Simulation summary

| compound | symmetry | system | method | result | lab value |
|---|---|---|---|---|---|
| chalcopyrite BeSiN2 | I-42d | - | a calculation of effective masses (r2SCAN on HSE06's structure, without spin-orbit coupling) | electron density-of-states effective mass 0.40 m_e; valence-band DOS effective mass 5.20 m_e; ⟨m$_{h}$*⟩ 1.10 m_e; closest approach in energy of the next band to the lowest conduction band in the vicinity of the CBM 0.00 eV; smallest principal value of the conduction-band effective mass tensor 0.31 m_e; maximum directional electron effective mass 0.53 m_e | - |
| Ca$_{3}$Sn$_{2}$O$_{7}$ | #62 | - | r²SCAN | heat of formation -2.61 eV/atom | - |
| Th$_{4}$O$_{7}$ | #227 | - | HSE06 | calculated band gap E$_{g}$ 0.00 eV | - |
| CeNiGe3 | I4mm | - | LDA | calculated density 8.02 g cm⁻³; Fermi-level density of states 1.62 per eV per atom | - |
| α-As$_{2}$Se$_{3}$ | - | - | r2SCAN+D4 | heat of formation -0.12 eV/atom | formation enthalpy -85.9 kJ/mol (at 298 K, by fluorine combustion calorimetry) |
| MgSe | P63/mmc | - | HSEsol | volume 24.1 A^3/atom | - |
| Zr$_{9}$O$_{2}$N$_{4}$(10$\bar{1}$3) | #165 | - | r²SCAN | γ$_{surf}$ 2.09 J/m^2 | - |
| SnNbO$_{4}$(401) | #8 | - | r²SCAN | γ$_{surf}$ 0.72 J/m^2 | - |
| Sr2MnSbO6 | I4/m | - | r2SCAN+U | site magnetic moment (max.) 3.34 Bohr magnetons; saturation magnetization 0.37 T; lowest energy among non-FM spin configurations, referenced to FM 8 meV per magnetic atom | - |
| Ti10Hg7N6 | P2/m | - | r²SCAN | heat of formation -1.10 eV/atom | - |
| Ca$_{3}$Sc$_{2}$Si$_{3}$O$_{12}$ | #230 | - | an estimate of Ce³⁺'s light (r2SCAN+U ΔSCF and a learned potential's force constants, scaled to measurement) | estimated Ce³⁺ 5d→4f emission energy 2.37 eV | - |
| CaPt2As | Pnma | (201) surface | RPBE | adsorption energy of atomic carbon at the GGA-RPBE level 2.82 eV | - |
| CeTi$_{14}$Sn$_{4}$TcO$_{40}$ | #2 | - | r²SCAN | site magnetic moment (max.) 1.73 Bohr magnetons; saturation magnetization 0.00 T; lowest energy among non-FM spin configurations, referenced to FM -3 meV per magnetic atom | - |
| Bi$_{2}$Zr$_{6}$O$_{15}$ | #2 | - | r²SCAN | Wulff-averaged surface energy 0.45 J/m^2; dominant facet family's share of the equilibrium crystal shape (ECS) area 71 %; flatness of the minimum-surface-energy crystal shape 4.73; elongation of the equilibrium morphology 1.11; Wulff shape sphericity Ψ 0.60; E$_{f}$ of a 5 nm nanoparticle -3.111 eV/atom | - |
| CuCrO$_{4}$ | #14 | - | r2SCAN+rVV10 | volume 11.8 A^3/atom | - |
| Cu$_{2}$Sc$_{2}$O$_{5}$ | #33 | - | r²SCAN | calculated density 4.89 g cm⁻³; energy relative to competing phases 40 meV per atom; E$_{coh}$ 5.78 eV/atom | - |